Simulation summary

IrCo$_{4}$Ni$_{3}$(11-20) (No. 156) (slab thickness = 6.3 Å) was studied in BLYP, where its E$_{vac}$ − E$_{F}$ equals 3.95 eV.
Ce$_{4}$B$_{3}$C$_{5}$ (No. 25) was studied in optB86b-vdW (remark: doubtful: it includes the strain energy of another functional's geometry), where its ΔE$_{f}$ equals -0.38 eV atom⁻¹.
Te$_{\mathrm{Sn}}$ in Sr$_{2}$SnO$_{4}$ (No. 64) (1 of 4 replaced) was studied in r2SCAN+D3(BJ)-ATM, where its theoretical maximum gap around the Fermi energy equals 2.514 eV and its theoretical highest occupied to lowest unoccupied eigenvalue gap equals 2.514 eV. Experimentally, undoped Sr2SnO4 (Cmce) has an optical gap of 4.6 eV (roughly, at an unstated temperature, by optical absorption).
Within SCAN, Y$_{4}$AlGa$_{3}$O$_{12}$ (No. 2) is found to have a theoretical energy gap of 5.12 eV.
Ge$_{\mathrm{Sb}}$ in RhSbSe (No. 198) (1 of 16 replaced) was studied in r²SCAN, where its a equals 6.210 Å, its average bond length at the dopant site (4 nearest neighbors) equals 2.539 Å and its relative change in mean atomic volume equals -0.646 %.
A neutral Yb vacancy in YbCo2 (Fd-3m) (24-atom cell, Co-rich) was studied in PBEsol (remark: doubtful), where its E$_{form}$ equals 1.95 eV.
Within HSE06, La substituting for Ba in BaSrGeO4 (P21/m) (25% La) is found to have a theoretical highest occupied to lowest unoccupied eigenvalue gap of 0.000 eV.
Y$_{3}$NiIn$_{5}$(10-10) (No. 189) (slab thickness = 19.1 Å) was studied in HSE06 (remark: doubtful: it includes the strain energy of another functional's geometry), where its surface formation energy equals 1.02 J/m^2.
A (100)-oriented slab of K$_{2}$MgGeSe$_{4}$ (slab thickness of about 12 Å, surface indexed in the ordered cell) was studied in vdW-DF, where its CBM depth below vacuum equals 3.50 eV.
Within PBEsol, NpAsTe(100) (No. 129) (slab thickness = 10.1 Å) is found to have a magnetization M of 1.20 μB/atom.
Ti$_{4}$InC$_{2}$P (No. 187) was studied in r2SCAN+D3(BJ)-ATM, where its density of electronic states g(E) within roughly 0.4 eV on either side of the Fermi level equals 0.457 states/eV per atom.
CaPtCuGa$_{2}$(100) (No. 119) (slab thickness = 8.2 Å) was studied in BEEF-vdW, where its theoretical energy gap equals 0.00 eV.
BaPdInGa(11-20) (No. 160) (slab thickness = 6.7 Å) was studied in HSE06 (remark: doubtful), where its density of electronic states g(E) within roughly 0.2 eV on either side of the Fermi level equals 0.498 states/eV per atom.
Within PBEsol, BaIrRh2In4 (R-3m) is found to have an elastic stiffness coefficient c$_{33}$ of 88.36 GPa, an elastic stiffness coefficient c$_{44}$ of 39.35 GPa, a polycrystalline Poisson's ratio ν (Hill average) of 0.270, an aggregate compressional wave velocity V$_{P}$ of 3.758 km/s, a polycrystalline shear wave velocity of 2.110 km/s and a θ$_{D}$ from elastic constants of 249.4 K.
Within PET-OMat-S (machine-learned potential), NaN$_{3}$(10-10) (No. 166) (slab thickness = 6.3 Å) is found to have a surface formation energy of 0.31 J/m^2.
Within PBEsol+SOC, Ba$_{3}$FeTaNbO$_{9}$ (No. 156) is found to have a density of electronic states g(E) within roughly 0.4 eV on either side of the Fermi level of 0.189 states/eV per atom, a maximum spin magnetic moment on a single atom of 3.640 μB and a maximum absolute local orbital moment of 0.093 μB.
Ta$_{3}$W$_{4}$Mo$_{2}$ (No. 164) was studied in SCAN+rVV10, where its density of electronic states g(E) within roughly 0.2 eV on either side of the Fermi level equals 0.451 states/eV per atom.
Within HSE06, Cd$_{2}$Hg$_{2}$ZnS$_{5}$(010) (No. 8) (slab thickness = 4.1 Å) is found to have a VBM depth below vacuum of 6.39 eV.
As substituting for S (site 5 of 5) in MgZn5S5Te (P3m1) (1 in 15) was studied in sX-LDA (remark: doubtful), where its total spin moment per cell equals 1 μB.
MgZr$_{4}$Se$_{8}$ (No. 12) was studied in r²SCAN, where its a equals 13.02 Å, its b-axis lattice constant equals 7.547 Å and its c equals 9.172 Å.
The (11-20) surface of ScInAl (P-6m2) (11.6 Å film) was studied in HSE06, where its theoretical energy gap equals 0.00 eV.
HfZr$_{2}$(001) (No. 63) (slab thickness = 12.7 Å) was studied in r²SCAN, where its theoretical energy gap equals 0.00 eV. Measurements on bulk HfZr2 (phase not stated) find a band gap of 0 eV (a metal, no gap).
Within r²SCAN, neutral V$_{\mathrm{Pt}}$ (site 2 of 3) in Pt$_{5}$PdGe$_{2}$Si (No. 8) (27-atom host supercell) is found to have a density of electronic states g(E) within roughly 0.4 eV on either side of the Fermi level of 0.231 states/eV per atom.
A neutral Ge-on-Cu antisite (site 3 of 4) in Cu9Zn2Ge (P4/mmm) (48-atom cell, from the pure elements) was studied in MACE-MPA-0 (machine-learned potential), where its E$_{form}$ equals 0.36 eV.
Pt$_{3}$Ag$_{5}$(110) (No. 123) (slab thickness = 4.0 Å) was studied in BLYP, where its E$_{vac}$ − E$_{F}$ equals 4.53 eV.
Within r²SCAN, K$_{4}$NaAt$_{5}$(11-20) (No. 166) (slab thickness = 10.0 Å) is found to have a theoretical energy gap of 3.38 eV.
Pt$_{\mathrm{In}}$ in AgInSe$_{2}$ (No. 166) (1 of 7 replaced) was studied in r²SCAN, where its substitution energy equals 0.85 eV.
Within WC, AgCu$_{4}$Sn (No. 216) is found to have a density of electronic states g(E) within roughly 0.4 eV on either side of the Fermi level of 0.367 states/eV per atom.
Within r²SCAN, TmAl$_{3}$(111) (No. 221) (slab thickness = 7.2 Å) (remark: doubtful: the cell isn't fully relaxed) is found to have an E$_{vac}$ − E$_{F}$ of 3.88 eV.
Ti$_{3}$S(110) (No. 63) (slab thickness = 9.4 Å) was studied in LDA (remark: doubtful: it includes the strain energy of another functional's geometry), where its surface formation energy equals 2.45 J/m^2.
Within r²SCAN, TaW$_{3}$N$_{4}$ (No. 187) is found to have a theoretical energy gap of 0.00 eV.
Within r2SCAN+rVV10, Ti$_{2}$In$_{2}$N(10-11) (No. 166) (slab thickness = 8.1 Å) (remark: doubtful: it includes the strain energy of another functional's geometry) is found to have a surface formation energy of 1.91 J/m^2.